DFT results

CaFeSi₂O₆ hedenbergite by HSEsol (remark: doubtful) -> calculated widest gap in the density of states around EF 3.281 eV
Pd₂Si (palladium silicide) (P-62m), (10-10)-oriented surface, 16.8 Å film by DFT-PBEsol -> density of states within about 0.2 eV of the Fermi energy 0.226 states/eV per atom
PdNiGeSi (Pmm2), (110) surface, 7.0 Å film by DFT-PBE (remark: doubtful: it includes the strain energy of another functional's geometry) -> E_surf 0.82 J m⁻²
CdZnSSe(11-20) surface (P3m1), 8.2 Å film by DFT-PBE -> average nearest-neighbor distance ⟨dNN⟩ 2.411 Å, film thickness (nucleus to nucleus) 6.991 Å, min. internuclear distance 2.295 Å
Hf2ZrTiO8 (Cm), neutral Ti-on-Hf antisite (site 1 of 2), 36-atom cell, from the pure elements by SevenNet-l3i5 (machine-learned potential) -> formation energy 1.61 eV
cristobalite silica (P4₁2₁2), neutral vacancy on the oxygen sublattice, 24-atom cell, Si-rich by DFT-r2SCAN -> formation energy 0.96 eV
WMo₂ReS₈ (Pmm2), neutral tungsten-on-molybdenum antisite (site 2 of 2), 24-atom cell by PBE+D3(BJ) (remark: doubtful: the cells may differ in a second way, such as a distortion that only some of them made, so their differences needn't come from the stated change) -> average outward movement of the atoms coordinating the defect site -0.001 Å, largest displacement of a host atom 0.231 Å
LiBeIrCu (F-43m) by DFT-r2SCAN -> density of states within about 0.4 eV of the Fermi energy 0.248 states/eV per atom
GaScPN (I-4m2) by DFT-PBE -> enthalpy of formation -0.57 eV per atom
orthorhombic perovskite strontium zirconate(100) surface (Pnma), 8.8 Å film by DFT-HSE06 -> electron affinity χ 1.75 eV
CoCuSn₂(11-20) surface (P-3m1), 4.0 Å film by DFT (LDA) -> work function Φ 4.69 eV
WMoSe₃Te (Pmc2₁), ultrathin sheet, 2 layers by optB88-vdW -> energy of cleavage 0.42 J m⁻²
InGa₂N₃ (P6₃mc), neutral vacancy on the gallium sublattice (site 1 of 2), 36-atom cell, from the pure elements by DFT-PBE (remark: doubtful: it includes the strain energy of another functional's geometry) -> formation energy 7.40 eV
HfPt₂Se₃S₂Te (Cm) by PBE+D3(BJ) -> enthalpy of mixing ΔH_mix from the Cm end members HfPt₂Se₅Te and HfPt₂S₅Te -6.804 meV/atom
VNbCN(11-20) surface (P3m1), 4.3 Å film by DFT-PBEsol -> density of states within about 0.2 eV of the Fermi energy 0.779 states/eV per atom
rock salt barium oxide (Fm-3m) by DFT-PBEsol -> unit-cell parameter a 5.489 Å, mass density 6.158 g cm⁻³, average nearest-neighbor distance ⟨dNN⟩ 2.745 Å, average distance from O to its 6 nearest neighbors 2.745 Å [measured: a = 5.523 Å (face-centred cubic), density = 5.992 g/cm³ (cubic, single crystal, 298 K)]
CaPbMo₂O₈ (I-4), chlorine dopant on an oxygen site (site 1 of 2), 12.5% Cl by DFT-r2SCAN -> calculated widest gap in the density of states around EF 1.881 eV, calculated energy separation between the highest filled and lowest empty states 0.754 eV
beta-cobalt aluminide(110) surface, 10.1 Å film by PET-OMat-S (machine-learned potential) -> E_surf 2.08 J m⁻²
Ge₂SiC(11-20) surface (P3m1), 7.1 Å film by DFT-PBEsol -> VBM depth below vacuum 4.67 eV
Ti₂GeSi₃(100) surface (C2), 6.4 Å film by DFT-PBE -> average nearest-neighbor distance ⟨dNN⟩ 2.558 Å, film thickness (nucleus to nucleus) 4.527 Å, min. internuclear distance 2.519 Å
ScZnAlO₄ (R3m), lithium dopant on a zinc site, under -3% of biaxial strain in the (0001) plane (on the ordered crystal's own axes), 1 in 4 by DFT-PBE -> calculated energy separation between the highest filled and lowest empty states 0.000 eV
wolframite-type indium tantalate, neutral vacancy on the oxygen sublattice (next to 1 In and 2 Ta), 24-atom cell, from the pure elements by MACE-MPA-0+D3(BJ) (machine-learned potential) -> formation energy 5.04 eV
wurtzite aluminum arsenide(10-10) surface (P6₃mc), 6.9 Å film by DFT (LDA) -> calculated minimum direct band gap 1.693 eV [measured: bulk AlAs (F-43m): smallest direct gap = 3.0 eV (300 K)]
TiO₂ (titanium dioxide) (Pnma), nitrogen dopant on an oxygen site (2-fold site), 1 in 16 by DFT-PBEsol -> substitutional energy 5.28 eV
TiVGe4 (F222), (110) surface, 4.3 Å film by rSCAN -> calculated band gap 0.00 eV
LiAsSe₂(110) surface (C2/m), 5.4 Å film by HSE06@PBE -> calculated minimum direct band gap 0.652 eV [measured: bulk LiAsSe2 (Cc): optical gap = 1.06 eV (at an unstated temperature)]
SnGeSSe (P2₁/m), ultrathin sheet, 1 layer by rev-vdW-DF2 -> electron affinity χ 3.97 eV
WSeTe (R3m), ultrathin sheet, 3 layers by r²SCAN+rVV10 (remark: doubtful) -> electron affinity χ 5.39 eV
Ba₂SnO₄ (barium orthostannate) (I4/mmm) by DFT-PBE -> unit-cell parameter a 4.224 Å, c lattice constant 13.44 Å [measured: a = 4.14, c = 13.295 Å (K2MgF4 type)]
In₄Ga₄Se₆TeS (Amm2) by MACE-MPA-0 (machine-learned potential) -> cell volume per atom 27.6 Å^3/atom
NiZnAs₂Te₂(100) surface (Pmn2₁), 4.3 Å film by DFT-PBEsol -> average nearest-neighbor distance ⟨dNN⟩ 2.384 Å, film thickness (nucleus to nucleus) 2.885 Å, min. internuclear distance 2.229 Å
bcc molybdenum(110) surface, 8.9 Å film by DFT-PBE -> work function Φ 4.60 eV [measured: work function = 4.95 eV ((110) face)]